First-principles data

PBE gives B1 Nb2 O1 in R-3m (at the lattice parameters of Nb2CO) a theoretical electronic band gap of 0.00 eV.

r2SCAN0 gives Ba1 O6 Sn1 Sr1 Ti1 in Pmmm (pressure: 7.5 GPa) a theoretical electronic band gap of 5.50 eV.

r2SCAN+D3(BJ) predicts that a freestanding sheet of Ga1 Se1 has a theoretical electronic band gap of 2.58 eV.

PBE gives half-Heusler TiPtGe (uniaxial strain ∥ [001]: +1.6%) a theoretical electronic band gap of 0.83 eV.

AM05 gives ordered Sc0.25In0.25Al0.5N in P4/mmm a theoretical electronic band gap of 0.31 eV.

HSE06 predicts that Lu2 O7 Ti2 in Fd-3m (at the lattice parameters of Lu2Hf2O7) has a theoretical electronic band gap of 4.06 eV.

HSE06@PBE gives C2 Pb1 Si1 in I-42d (at the lattice parameters of SnSiC2) a theoretical electronic band gap of 2.35 eV.

vdW-DF2 predicts that Cd3 Se1 Te2 in P3m1 (uniaxial strain ∥ [0001]: -3.6%) (remark: doubtful: the gap is so narrow that the bands may be crossed or inverted) has a theoretical electronic band gap of 0.12 eV.

PBEsol gives calcite-type NiCO3 a theoretical electronic band gap of 1.46 eV.

PBE0@PBE predicts that wurtzite GaN in P6_3mc has a theoretical electronic band gap of 3.85 eV. Measurements on it find a band gap of 3.4 eV (wurtzite, optical).

PBE predicts that LaMnCu in Imma (remark: not the ground state) has a theoretical electronic band gap of 0.00 eV.

PBE predicts that Co1 Cu1 in C2/m (uniaxial strain ∥ [100]: -1.6%) has a theoretical electronic band gap of 0.00 eV.

HSE06@PBE predicts that LiSbO2 in P4mm (remark: doubtful: the step to a band edge, which was taken from another method's bands, may not hold here) has a theoretical electronic band gap of 1.97 eV.

AM05 predicts that CdHgSbCl in P3m1 has a theoretical electronic band gap of 0.00 eV.

GW (G0W0 from PBE) predicts that ordered Ge0.25Si0.75 in P-4m2 (+2% (100) biaxial strain, out-of-plane dimension fixed) has a theoretical electronic band gap of 0.79 eV.

GW (G0W0 from PBE) predicts that ordered Mg0.5Cd0.25Zn0.25O in P3m1 has a theoretical electronic band gap of 2.09 eV.

rSCAN predicts that a sheet of TaInPCl has a theoretical electronic band gap of 0.00 eV.

HSE06@PBE gives ordered Ge0.5Si0.5C in R3m a theoretical electronic band gap of 2.00 eV.

revTPSS gives Co2 Ni1 Pt1 in Cmmm a theoretical electronic band gap of 0.00 eV.

HSE06@PBE predicts that Br1 Cd1 Cs1 I2 in Pmmm has a theoretical electronic band gap of 2.22 eV.

HSEsol predicts that LaYAl2O6 in I-42m (at 1.5 GPa) has a theoretical electronic band gap of 5.09 eV.

TPSS gives scheelite-type HfGeO4 a theoretical electronic band gap of 4.43 eV.

HSE06@PBE gives cubic CdS in F-43m (biaxially strained by +1.5% in the (111) plane) a theoretical electronic band gap of 1.78 eV. In experiments on unstrained CdS (sphalerite, F-43m), the band gap is 2.4 eV.

PBE+D2 gives Al1 B2 N3 in Cm (pressure: 3 GPa) a theoretical electronic band gap of 3.05 eV.

PBE+D3(BJ) predicts that S8 Sn1 Ta3 in Imm2 has a theoretical electronic band gap of 0.00 eV.

PBEsol gives SrAl4 in I4/mmm (on the lattice of SrGa4) a theoretical electronic band gap of 0.00 eV.

PBEsol predicts that ordered Mg0.5Hg0.5Se0.5Te0.5 in R3m (uniaxial strain ∥ [1-100]: -3%) (remark: doubtful: the gap is so narrow that the bands may be crossed or inverted) has a theoretical electronic band gap of 0.10 eV.

r2SCAN gives K1 Na1 O1 in F-43m (pressure: 10 GPa) a theoretical electronic band gap of 2.87 eV.

HSE06@PBE predicts that GaAl3O6 in Cm (+1.6% uniaxial strain along [001]) has a theoretical electronic band gap of 5.60 eV. When GaAl3O6 (alloy, R-3c) is measured, the band gap is 7.88 eV (film, XPS energy-loss onset).

r2SCAN predicts that Al2 In3 N1 P4 in R3m has a theoretical electronic band gap of 0.00 eV.

LDA gives GaAlAs2 in P3m1 (P3m1 order with 33% unlike pairs) a theoretical electronic band gap of 0.71 eV.

SCAN gives Ag3 As2 Cl2 Sb1 in Fmm2 (pressure: 3 GPa) a theoretical electronic band gap of 0.00 eV.